Computed values

We ran PBEsol on tetragonal NiPt4Fe5 in P4/mmm, #123 (uniaxially strained by +1.5% along [001]) and found that its lattice parameter along the a axis is 2.647 angstrom, its lattice parameter c is 18.58 angstrom, its crystal density is 14.27 g/cm3, its average distance from each atom to its closest neighbor is 2.604 angstrom, its shortest Fe–X distance (X in the first shell) is 2.505 angstrom and its first-shell Fe bond distance (max.) is 2.673 angstrom.
When TiCr2AlC2 in P63/mmc (+2% uniaxial strain along [0001]) is calculated with PBEsol, the lattice parameter along the a axis is 2.863 angstrom, the lattice parameter c is 18.03 angstrom, the crystal density is 5.265 g/cm3, the average distance from each atom to its closest neighbor is 2.104 angstrom, the shortest C–X distance (X in the first shell) is 1.949 angstrom and the first-shell C bond distance (max.) is 2.129 angstrom. Experimentally, unstrained TiCr2AlC2 (P63/mmc) has a density of 5.04 g/cm³ (ceramic). Experimentally, unstrained TiCr2AlC2 (P63/mmc) has a = 2.926, c = 17.867 Å (295 K, powder X-ray diffraction).